Calculated properties

crystal; symmetry; system; measured; method; remark; result
Al5As2Bi3; R3m, #160; -; -; optB88-vdW; doubtful: it includes the strain energy of another functional's geometry; formation energy from the elements -0.17 eV/atom
RhAl3; P4/nmm, #129; -; -; DFT-PBEsol; -; volume 14.9 Å^3/atom
Ca2AlTaO6; R-3, #148; -; -; DFT-r2SCAN; -; "ε∞ (isotropic average) 4.003; orientationally averaged refractive index in the long-wavelength limit 2.001; birefringence Δn (ne − no) -0.030"
RbNaTa2O6; Fm-3m, #225; -; -; DFT-PBEsol; -; formation energy from the elements -2.69 eV/atom
Pd2SiGe2; Cm, #8; -; -; BEEF-vdW; -; volume 18.5 Å^3/atom
K3LuTa2O8; P-3m1, #164; -; -; DFT-r2SCAN; -; theoretical electronic band gap 4.99 eV
Zr2Sn; P63/mmc, #194; -; -; DFT-PBEsol; without LO-TO splitting; highest phonon wavenumber at q = 0 (without LO–TO splitting) 223 cm⁻¹
WTi2Al; P42/mmc, #131; -; -; PET-OMAD-S (machine-learned potential); -; volume 15.6 Å^3/atom
Pd3TeS3Se2; Cm; -; -; PBEsol+DMFT; -; theoretical electronic band gap 0.00 eV
TlBiS2; R-3m, #166; 2 GPa; TlBiS2 (R-3m) at ambient pressure: thermal conductivity = 0.875 W/(m K) (300 K); PET-OMat-S (machine-learned potential); doubtful; "average κL at 300 K 1.443 W m⁻¹ K⁻¹; κL perpendicular to c at 300 K 1.527 W m⁻¹ K⁻¹; κph ∥ c at 300 K 1.274 W m⁻¹ K⁻¹; mean κ_lat of the monoisotopic crystal at T = 300 K 1.444 W m⁻¹ K⁻¹"
Nb2Co3Rh3; Fmmm; -; -; DFT-PBEsol; -; "longitudinal wave velocity of the polycrystalline aggregate 6.641 km/s; shear sound speed (polycrystalline) 3.772 km/s; Debye temperature from elastic wave velocities 531.3 K"
Fe2Pd2Al; R-3m, #166; -; -; HISS; -; volume 14.1 Å^3/atom